Calculated properties

ordered Ge0.5Si0.5O2 (space group Cmmm, #65), (100) face, thickness t = 9.2 Å by DFT-PBE => electron affinity 5.4 eV
greenockite (cadmium monosulfide), (11-20) face, thickness t = 8.4 Å by HSE06@PBE => electron affinity 4.1 eV [observed: CdS (P63mc): electron affinity = 4.8 eV (single crystal, photoemission)]
HfAgRbTe3 (space group P2_1/m, #11), (010) face, thickness t = 12.5 Å by LAK => electron affinity 3.6 eV
ordered HfSe0.25S1.75, atomically thin sheet by DFT-PBE => electron affinity 5.1 eV
ordered Ga0.5Al0.5P (space group P3m1, #156), (11-20) face, thickness t = 5.8 Å by DFT (r2SCAN) => electron affinity 4.5 eV
Ge4S2SeTe (space group Cm), (010) surface, 5.9 Å film by DFT-PBE => electron affinity 4.3 eV
hexagonal cadmium(II) telluride, (10-10) face, thickness t = 15.8 Å by WC => electron affinity 4.1 eV [observed: CdTe (zinc blende, F-43m): electron affinity = 4.3 eV]
In3PSb2 (space group Imm2, #44), (010) face, thickness t = 20.1 Å by revTPSS => electron affinity 4.2 eV
Ba2Te3 (space group I41md), (110) surface, 7.0 Å film by optB88-vdW => electron affinity 3.7 eV
BaSrF2Cl2 (space group Imma), (110) surface, 4.3 Å film by PBE+D4 => electron affinity 2.0 eV
ordered GaAs0.6Sb0.4 (space group Cm, #8), (010) face, thickness t = 6.3 Å by SCAN => electron affinity 4.6 eV
PdBeF6 (space group R-3, #148), (11-20) face, thickness t = 12.0 Å by DFT (LDA) => electron affinity 9.3 eV